HSE06 predicts that K2 O9 Ti4 (space group #12) has a calculated least direct gap of 4.89 eV. In the lab, it shows a band gap of 3.54 eV (optical absorption edge).